{"compound": "orthorhombic perovskite KHgF₃", "method": "HSE06", "calculated direct band gap [eV]": 2.83}
{"compound": "monoclinic Tl₂ZnI₄", "space_group": "P2₁, No. 4", "method": "HSE06", "calculated direct band gap [eV]": 3.55}
{"compound": "monoclinic Cd₃SbI₃", "space_group": "Pm, No. 6", "method": "HSE06", "calculated direct band gap [eV]": 1.53}
{"compound": "CuCd2AlTe4", "space_group": "I-4", "method": "HSE06", "calculated direct band gap [eV]": 1.72}
{"compound": "CsKPd", "space_group": "P-62m", "method": "PBE", "calculated direct band gap [eV]": 0.79}
{"compound": "orthorhombic manganese(II) fluoride", "space_group": "Pbcn, No. 60", "method": "r2SCAN+U", "calculated direct band gap [eV]": 3.88, "measured": "MnF2 (rutile, P42/mnm): band gap = 9.0 eV"}
{"compound": "orthorhombic ArKTeF₇", "space_group": "Cmcm, No. 63", "method": "HSE06", "calculated direct band gap [eV]": 5.51}
{"compound": "orthorhombic MgH(BH₄)", "space_group": "I2₁2₁2₁, No. 24", "method": "HSE06", "calculated direct band gap [eV]": 6.46}
{"compound": "monoclinic ArCsZnCl₃", "space_group": "Cc, No. 9", "method": "HSE06", "calculated direct band gap [eV]": 5.98}
{"compound": "orthorhombic Ba₂MnO₃", "space_group": "C222₁, No. 20", "method": "r2SCANh", "calculated direct band gap [eV]": 3.09, "ρ_calc [g cm⁻³]": 5.97}
{"compound": "alpha′-NaV₂O₅", "method": "r2SCAN", "calculated direct band gap [eV]": 0.88, "measured": "optical gap = 0.9 eV (single crystal, 300 K, ellipsometry)"}
{"compound": "CaNb2O4", "space_group": "Pmc21", "method": "HSE06", "calculated direct band gap [eV]": 2.35}